Computed values

PBEsol gives LiRhAl2 (Fm-3m) a cell volume per atom of 13 Å^3/atom. When it is measured, the volume is 13.35 Å³/atom (diffraction).

PBE predicts that B2 YAu (Pm-3m) has a cell volume per atom of 23 Å^3/atom. As measured, YAu (Pm-3m) has a volume of 22.54 Å³/atom (diffraction).

PBEsol gives niobium phosphide (NbP) (P-6m2) a cell volume per atom of 16 Å^3/atom.

LAK gives niobium (Nb) (Im-3m) a cell volume per atom of 19 Å^3/atom. In experiments on Nb (Im-3m), the volume is 18.56 Å³/atom (diffraction).

Stillinger-Weber (force field) gives Cd2SSe (P-4m2) a cell volume per atom of 26 Å^3/atom.

PBE+D3(BJ) gives Ag (Fm-3m) (-2% biaxial strain in the (001) plane) a cell volume per atom of 17 Å^3/atom. Experiment gives unstrained Ag (Fm-3m) a volume of 17.05 Å³/atom (293 K, diffraction).

r2SCAN predicts that Na2HgSe2 (I4/mmm) has a cell volume per atom of 29 Å^3/atom.

RPBE gives D022 tantalum trialuminide a cell volume per atom of 16 Å^3/atom. In experiments on it, the volume is 15.75 Å³/atom (293 K, diffraction).